Simulation summary

We ran r²SCAN on Ti4Ta2WMo2 (space group P-1) and found that its imaginary dielectric function ε_2 (interband only) at 3 eV is 20 and its imaginary dielectric function ε_2 (interband only) at 5 eV is 16.

We ran r2SCAN + SOC on FeMoNbV (space group #216) and found that its μ₀M_spin is 0.15 T.

We ran r²SCAN on In8IrO8 (space group #225) and found that its logarithmic volume derivative of the magnetic moment is 0.36 and its bulk modulus (K) is 133 GPa.

We ran r²SCAN on NbO3Sr (space group #167) and found that its energy width ΔE of the hyperbolic window is 0.00 eV and its average interband ε₂ between 800 and 2500 nm is 0.29.

We ran r²SCAN on CrLa2O2Se2 (space group #2) and found that its logarithmic volume derivative of the magnetic moment is 0.27 and its bulk modulus (K) is 75.7 GPa.

We ran r²SCAN on AsAu5Pd6 (space group #71) and found that its worst-axis ρ_0λ is 19.9 ×10⁻¹⁶ Ω m².

When rock-salt strontium sulfide is calculated with r2SCAN+rVV10, the G is 36.1 GPa, the Young's modulus is 88.7 GPa, the Poisson's ratio is 0.23, the ρ_calc is 3.65 g cm⁻³, the bulk modulus (K) is 54.4 GPa and the A_U is 0.56. Measurements on it find a density of 3.643 g/cm³ and a bulk modulus of 58 GPa (powder).

When IrOCl3 (space group P42/mnm) is calculated with r2SCAN+rVV10, the average Bader volume of Ir is 12.8 Å3, the average Bader volume of O is 11.7 Å3 and the average Bader volume of Cl is 25.4 Å3.